Formula  Symmetry  observed  Functional  Result
K$_5$BiO$_5$  C2/c  -  r2SCAN shifted to the HSE06 gap  refractive index at 589 nm for light polarized at 42° to a 1.78; b-axis refractive index at 589 nm 1.81; refractive index at 589 nm at 24° to the c axis 1.84
alpha-cristobalite germania  -  GeO2 (P3121): refractive index = 1.735 (at 589 nm, along c, polarizing microscope); GeO2 (quartz type, P3121): refractive index = 1.697 (single crystal, at 589 nm, in the basal plane)  r2SCAN shifted to the HSE06 gap  ordinary-ray index of refraction at a wavelength of 589 nm 1.65; refractive index n in the crystallographic c direction at λ = 589 nm 1.68
Sm$_2$Mo$_4$O$_{15}$  P$\bar{1}$  -  r2SCAN shifted to the HSE06 gap  refractive index for 589 nm light polarised at an angle of 58° to the b-axis 2.06; refractive index at 589 nm at 25° to the c axis 2.10; refractive index at 589 nm for light polarized at 26° to a 2.12
AuBrF6  P21  -  r2SCAN+rVV10 shifted to the HSE06 gap  refractive index at 589 nm for light polarized at 35° to a 1.60; refractive index at 589 nm at 44° to the c axis 1.80; b-axis refractive index at 589 nm 1.94
C$_{12}$H$_{13}$NO  P2$_1$  -  r2SCAN+rVV10 shifted to the HSE06 gap  b-axis refractive index at 589 nm 1.76; refractive index at 589 nm at 21° to the c axis 1.81; refractive index at 589 nm for light polarized at 32° to a 2.20
TiTaO$_4$  I4$_1$md  -  r2SCAN+U shifted to the HSE06 gap  ordinary-ray index of refraction at a wavelength of 589 nm 2.29; refractive index n in the crystallographic c direction at λ = 589 nm 2.53
CsBaScBr$_6$  P$\bar{3}$1c  -  r2SCAN+rVV10 shifted to the HSE06 gap  ordinary-ray index of refraction at a wavelength of 589 nm 1.76; refractive index n in the crystallographic c direction at λ = 589 nm 1.74
Pb$_2$(PO$_4$)I  P2$_1$/c  -  r2SCAN shifted to the HSE06 gap with spin–orbit coupling  refractive index at 589 nm at 31° to the c axis 2.17; refractive index at 589 nm for light polarized at 52° to a 2.33; b-axis refractive index at 589 nm 2.33
MgGe$_2$Te$_3$  Immm  -  r2SCAN+rVV10 shifted to the HSE06 gap  n (E ∥ a, λ = 589 nm) 5.45; b-axis refractive index at 589 nm 2.79; refractive index n in the crystallographic c direction at λ = 589 nm 6.71
C$_{30}$H$_{16}$N$_4$  P$\bar{1}$  -  r2SCAN+rVV10 shifted to the HSE06 gap  refractive index at 589 nm for light polarized at 48° to a 4.50; refractive index at 589 nm for light polarized at 43° to a 2.42; refractive index for 589 nm light polarised at an angle of 33° to the b-axis 2.15
Ca$_6$N$_3$H$_2$Br  P$\bar{3}$m1  -  r2SCAN shifted to the HSE06 gap  ordinary-ray index of refraction at a wavelength of 589 nm 2.23; refractive index n in the crystallographic c direction at λ = 589 nm 2.31
PbPtCrO6  P-31c  -  r2SCAN shifted to the HSE06 gap  ordinary-ray index of refraction at a wavelength of 589 nm 3.56; refractive index n in the crystallographic c direction at λ = 589 nm 3.12
AgInSnSe$_4$  I$\bar{4}$  -  r2SCAN+rVV10 shifted to the HSE06 gap  ordinary-ray index of refraction at a wavelength of 589 nm 3.15; refractive index n in the crystallographic c direction at λ = 589 nm 3.17
C$_4$H$_6$O$_2$S$_2$  P$\bar{1}$  -  r2SCAN+rVV10 shifted to the HSE06 gap  refractive index at 589 nm at 31° to the c axis 1.74; refractive index at 589 nm for light polarized at 31° to a 1.81; refractive index for 589 nm light polarised at an angle of 47° to the b-axis 1.96
NiTiTaO$_6$  P4$_2$nm  -  r2SCAN+U shifted to the HSE06 gap  ordinary-ray index of refraction at a wavelength of 589 nm 2.71; refractive index n in the crystallographic c direction at λ = 589 nm 3.06
Ga3AsTe3  Pmn21  -  r2SCAN+rVV10 shifted to the HSE06 gap  n (E ∥ a, λ = 589 nm) 3.56; b-axis refractive index at 589 nm 3.77; refractive index n in the crystallographic c direction at λ = 589 nm 3.91